MgCdS2 in P3m1, +2% biaxial strain in the (10-10) plane, other dimensions held / DFT-PBEsol / theoretical min. direct gap 1.710 eV
L21 NbCo2Al, under 8 GPa / DFT-PBEsol / lattice parameter a 5.821 Å / ρ_calc 8.005 g/cc / mean distance to the closest neighbouring atom 2.521 Å / distance from cobalt to the closest atom in its first coordination shell 2.521 Å / distance from Co to its farthest first-shell neighbor 2.521 Å / relative volume variation -3.476 % [experiment: NbCo2Al (Fm-3m) at ambient pressure: a = 5.935 Å]
UGe2 in Cmmm / HSEsol / theoretical VBM–CBM gap 0.00 eV [experiment: band gap 0 eV (orthorhombic, a metal, no gap)]
Y4PtNi3 in I4/mmm / hybrid DFT (HSE06) / mean atomic volume 19.8 Å³ per atom
PtZn7 in Fm-3m / hybrid DFT (HSE06) (remark: doubtful: it includes the strain energy of another functional's geometry) / formation energy -0.19 eV per atom
NiSe2 in P-3m1 / r²SCAN+D3(BJ) / mean atomic volume 17.8 Å³ per atom [experiment: NiSe2 (Pa-3): volume 17.65 Å³/atom (diffraction)]
Ca3Sc2O7 in I4/mmm / DFT (r2SCAN) / R at 589 nm 1.270 % / optical constant n at 589 nm 1.048 / imaginary part of the refractive index at 589 nm 0.227 / optical constant n at 193 nm 2.624 / imaginary part of the refractive index at 193 nm 0.806
ScBiO3 in P-1 / DFT-PBEsol / formation energy -2.35 eV per atom
ReCo2Si in Fm-3m / WC / average DOS within approximately ±0.2 eV of the Fermi level 1.705 states/eV per atom / Fermi velocity averaged over the Fermi surface 1.552 10⁵ m/s / spin polarization P close to the Fermi level -47.79 % / highest spin magnetic moment among all atomic sites 1.018 μ_B
Nb2TaSiGe5 in C2, (001)-plane biaxial strain: +1.2% / PET-OMat-S (machine-learned potential) / total energy per atom referenced to zero strain 3.644 meV per atom / ⟨σ_∥⟩ (tension positive) 2.971 GPa
C22H12N2O2S in P-1, at 3 GPa / HSE06+D3(BJ) / theoretical min. direct gap 1.182 eV
Ti2N2S in Cmc2_1, -2% [001] uniaxial strain / hybrid DFT (HSE06) / theoretical min. direct gap 2.225 eV